Volume: calculated and measured

scheelite-type CaMoO4 (I41/a)
- experiment: 12.98 Å³/atom (diffraction)
- experiment: 12.99 Å³/atom (298 K, diffraction)
- calculated, GGA-PBEsol: 12.76 Å³/atom
- calculated, r²SCAN: 12.96 Å³/atom
- calculated, GGA-PBE: 13.47 Å³/atom
- calculated, LDA: 12.16 Å³/atom
- calculated, PBE0: 13.08 Å³/atom

bastnäsite (Ce(CO3)F)
- experiment: 12.07 Å³/atom (diffraction)
- calculated, r2SCAN+U: 11.91 Å³/atom

cubic LaCoO3 (Pm-3m)
- experiment: 11.15 Å³/atom (diffraction)
- calculated, WC: 10.9 Å³/atom
- calculated, AM05: 10.79 Å³/atom
- calculated, GGA-PBEsol: 10.81 Å³/atom
- calculated, GGA-PBE: 11.24 Å³/atom
- calculated, r²SCAN: 11.09 Å³/atom

Cs3Zn(NO3)I4 (Pnma)
- experiment: 34.93 Å³/atom (diffraction)
- calculated, r2SCAN+rVV10: 33.6 Å³/atom

alpha-AlF3 (R-3c)
- experiment: 10.90 Å³/atom (diffraction)
- calculated, LDA: 10.21 Å³/atom
- calculated, PET-OMAD-S (machine-learned potential): 11.19 Å³/atom
- calculated, GGA-PBEsol: 11.05 Å³/atom
- calculated, GGA-PBE: 11.62 Å³/atom
- calculated, optB88-vdW: 10.65 Å³/atom

rorisite (CaClF) (P4/nmm)
- experiment: 17.23 Å³/atom (diffraction)
- calculated, r²SCAN: 17.13 Å³/atom
- calculated, GGA-PBE: 17.7 Å³/atom
- calculated, HSE06: 17.4 Å³/atom
- calculated, GGA-PBEsol: 16.67 Å³/atom
- calculated, PET-OMat-S+D3(BJ) (machine-learned potential): 17 Å³/atom

CeCu2Si2 (I4/mmm)
- experiment: 16.59 Å³/atom (198 K, diffraction)
- calculated, GGA-PBEsol: 15.79 Å³/atom
- calculated, GGA-PBE: 16.4 Å³/atom
- calculated, LDA: 15.39 Å³/atom
- calculated, HSE06: 16.14 Å³/atom
- calculated, r²SCAN: 16.13 Å³/atom

C15 NdMg2
- experiment: 27.16 Å³/atom (diffraction)
- experiment: 27.08 Å³/atom (diffraction)
- calculated, r²SCAN: 27.25 Å³/atom
- calculated, GGA-PBE: 27.25 Å³/atom